Simulation summary

1. Ba2AlTaO6 [P4/mmm, #123]: MACE-MPA-0 (machine-learned potential) (remark: without LO-TO splitting) highest optical phonon frequency at Γ 657 cm-1
2. fcc Ag: LDA DOS within ~0.2 eV of E_F 0.251 states/eV per atom, average Fermi velocity 14.69 10⁵ m/s, isotropic shear modulus μ (Hill approximation) 36.89 GPa, aggregate Young's modulus Y (VRH) 101.5 GPa, elastic stiffness c11 158.4 GPa, elastic stiffness c12 125.4 GPa [experiment: shear modulus = 30 GPa (fcc), Young's modulus = 75.8 GPa (298 K), C11 = 124 GPa (A1, single crystal, 298 K, adiabatic), C12 = 93 GPa (single crystal, 300 K)]
3. NiSi [Pmmn, #59], +1.5% uniaxial deformation along [010]: PBEsol DOS within ~0.2 eV of E_F 0.274 states/eV per atom, average Fermi velocity 5.801 10⁵ m/s
4. GeSi3 [P3m1, #156], under biaxial strain of +1.5% in the (0001) plane: Tersoff (force field) (remark: without LO-TO splitting) highest optical phonon frequency at Γ 503 cm-1 [experiment: Si0.75Ge0.25 (diamond-type random alloy, Fd-3m): highest zone-centre phonon = 502 cm⁻¹ (film, 300 K, Raman scattering)]
5. TlSe-type TlInS2, applied [001]–[100] shear of +3%: r2SCAN mean nearest-neighbour (NN) spacing 2.700 angstrom, minimum first-shell coordination distance d_min of S 2.495 angstrom, distance from sulfur to the furthest atom in its first coordination sphere 2.502 angstrom
6. TaP [I41md, #109], -4.5% uniaxial deformation along [100]: LDA (remark: without LO-TO splitting) highest optical phonon frequency at Γ 419 cm-1 [experiment: unstrained TaP (non-centrosymmetric body-centred tetragonal (NbAs type), I41md): highest zone-centre phonon = 410.9 cm⁻¹ (single crystal, 300 K, polarized micro-Raman)]
7. demicheleite-(Br) (BiSBr) [Pnma]: PBE+D3(BJ) volume per atom 26.8 A^3/atom [experiment: volume = 26.00 Å³/atom (diffraction)]
8. FeNi3 [Cmmm, #65], in the PdNi3 lattice: LAK DOS within ~0.2 eV of E_F 0.708 states/eV per atom, average Fermi velocity 3.767 10⁵ m/s, spin polarisation near the Fermi level -62.09 %, maximum site-projected spin moment 3.171 μB [experiment: unstrained FeNi3 (Pm-3m): ordered moment = 2.97 μB (for Fe, neutron diffraction)]
9. Ga5P2As3 [Cm, #8], +1.5% uniaxial deformation along [100]: PBEsol hole effective mass m_h* harmonically averaged over directions 0.123 m0, ΔE vs. the undeformed cell 1.926 meV per atom, uniaxial stress (tension positive) 2.018 GPa
10. Mo2ReS5Se, sheet, +2% uniaxial strain along a shortest lattice vector: PBE (remark: doubtful) WF 4.45 eV
11. Ga3AlP4 [Cm, #8], under biaxial strain of +3% in the (001) plane: WC hole effective mass m_h* harmonically averaged over directions 0.226 m0
12. ScN [P63mc, #186], in the GaN lattice: PBE lowest ω_opt(Γ) (< 0 if imaginary) 126.0 cm-1, mean electronic dielectric constant ε_∞ 6.770, n_avg (long-wavelength limit, mean over directions) 2.602, birefringence n_∥ − n_⊥ relative to the optic axis 0.054 [experiment: ScN (Fm-3m): electronic permittivity = 8.3 (film, spectroscopic ellipsometry); unstrained ScN (Fm-3m): refractive index = 2.46]
13. TaNbO5 [I4mm, #107]: PBEsol E_form -2.69 eV/atom
14. Sr2Zr2O5Te [I422, #97], at 2 gigapascals: PBEsol calculated E_g (direct) 1.494 eV
15. Ag3I2Br [P-6m2]: PBE lowest ω_opt(Γ) (< 0 if imaginary) -30.66 cm-1
16. AlGa3O6 [Cm, #8], under biaxial strain of +1% in the (010) plane: PBE effective mass of electrons 0.26 m0